| Formula | Space group | Case | Method | Remark | Calculated smallest direct gap [eV] | measured |
|---|---|---|---|---|---|---|
| ε-indium monoselenide | P-6m2 | freestanding sheet, 2L | DFT-LDA | - | 0.977 | InSe (P-6m2): optical gap 1.9 eV (film, 2 layers, 300 K, photoluminescence) |
| ilmenite-type zinc metastannate(0001) surface | - | slab thickness = 4.8 Å | DFT (PBE) | - | 2.407 | bulk ZnSnO3 (R-3): optical gap 3.7 eV (at an unstated temperature, by optical absorption) |
| NbS2Br2 | P-1 | freestanding sheet, 2L | DFT-LDA | - | 1.561 | - |
| lanthanum lutetium oxide (LaLuO3) | P3m1 | (11-20)-oriented surface, slab thickness = 5.6 Å | HSE06@PBE | - | 4.446 | LaLuO3 (Pnma): optical gap 5.6 eV (at an unstated temperature, on a single crystal) |
| NaCl-type thallium(I) iodide(1 1 0) surface | - | slab thickness = 7.6 Å | PBE0@PBE | - | 3.471 | bulk TlI (Cmcm): band gap 2.79 eV |
| beta-cristobalite silicon dioxide(1 1 0) surface | I-42d | slab thickness = 10.6 Å | DFT-LDA | - | 3.747 | bulk SiO2 (P42/mnm): optical gap 8.75 eV (single crystal, 290 K, optical absorption threshold) |
| HfZrSeS5 | Pm | freestanding sheet, 1 ML | HSE06@PBE | - | 1.865 | - |
| silicon (Si) | - | (1 1 0)-oriented surface, 17.4 Å layer with hydrogen surface passivation | HSE06 hybrid DFT | - | 1.514 | bulk Si (Fd-3m): smallest direct gap 3.4 eV (300 K) |
| Pb3Se2Te | Immm | - | LAK | - | 0.979 | - |
| aluminium oxyfluoride (AlOF) | Pmmn | freestanding sheet, 3L | PBEsol+D3(BJ) | - | 5.499 | - |
| GaAl2N3 | Imm2 | - | HSE06@PBE | - | 4.589 | GaAl2N3 (alloy, P63mc): band gap 4.87 eV (film, optical transmittance and reflectance) |
| gallium(II) sulfide (GaS) | R-3m | freestanding sheet, 2L | HSE06@PBE | - | 3.054 | GaS (3-layer polytype, R-3m): band gap 2.55 eV (film, room-temperature photoluminescence) |
| tetragonal strontium molybdate | - | - | DFT (PBEsol) | - | 3.717 | - |
| aluminum oxide (Al2O3) | P3_121 | (0001)-oriented surface, slab thickness = 11.0 Å | HSE06@PBE | - | 5.399 | bulk Al2O3 (α, R-3c): band gap 8.8 eV (300 K) |
| WMoS2Se2 | Cm | - | optB88-vdW | - | 1.355 | WMoS2Se2 (alloy, P63/mmc): optical gap 1.74 eV (nanostructure, UV-Vis absorbance) |
| HfZrP2Cl2 | Pm | freestanding sheet, 2L | PBE+D3(BJ) | - | 1.213 | - |
| indium(III) arsenide (InAs) | - | (110)-oriented film, thickness ≈ 9 Å, N substituted for the outermost As | HSE06@PBE | doubtful: the gap is so narrow that the bands may be crossed or inverted | 0.016 | - |
| β-germanium(IV) nitride(0001) surface | P6_3/m | slab thickness = 6.2 Å | DFT (PBE) | - | 1.067 | - |
| ferroelectric orthorhombic hafnia(1 0 0) surface | - | slab thickness = 7.8 Å | HSE06@PBE | doubtful: a label or description may not fit the structure that was computed | 5.924 | bulk HfO2 (phase not stated): smallest direct gap 5.9 eV |
| InGa3Se4 | Cm | sheet, 1 layer | DFT-LDA | - | 1.775 | - |
| Mo3S4SeTe | Cm | freestanding sheet, 2L | HSEsol | - | 1.555 | - |
| magnesium plumbide (Mg2Pb) | - | (110)-oriented film, thickness ≈ 10 Å, Sn substituted for the outermost Pb | HSE03 | - | 0.251 | - |
| SnGeSe4 | C2/m | sheet, 2 layers | PBE+D3(BJ) | doubtful: the gap is so narrow that the bands may be crossed or inverted | 0.293 | - |
| rock-salt lead(II) sulfide(1 1 0) surface | - | slab thickness = 10.6 Å | HSE06 hybrid DFT | - | 0.528 | bulk PbS (rocksalt, Fm-3m): smallest direct gap 0.41 eV (300 K, direct) |
| Nb2AsP(0 1 0) surface | Pc | slab thickness = 9.6 Å | r2SCAN+D3(BJ)-ATM | doubtful: the gap is so narrow that the bands may be crossed or inverted | 0.214 | - |
| KSr2AsI2(11-20) surface | P-6m2 | slab thickness = 6.7 Å | HSE06@PBE | - | 0.871 | - |
| YCN(0 1 0) surface | C2/m | slab thickness = 7.4 Å | DFT (PBEsol) | - | 0.320 | - |
| B3 zinc(II) oxide(1 1 0) surface | - | slab thickness = 9.7 Å | AM05 | - | 1.156 | bulk ZnO (zinc blende, F-43m): band gap 3.27 eV |
| InAlO3 | P63/mmc | (10-10) surface, 11.3 Å film | PBE0@PBE | - | 3.737 | - |
| MgCdZn3Se5 | R3m | - | HSE06 hybrid DFT | - | 2.088 | - |
| HfGeO4 | P2/c | (001) surface, 7.4 Å film | HSEsol | - | 4.279 | - |
| Mo3WS4Se4 | R3m | sheet, 1 layer | r2SCAN+D3(BJ) | - | 1.706 | - |